First-principles data

Formula; Space group; Functional; Unoccupied 4f level position (EF = 0) [eV]; Ln valence from DFT+Hubbard-I
LiSm2Ir2; Immm; the Hubbard-I limit (on PBEsol, with multiplets scaled to measurement); 1.52; 3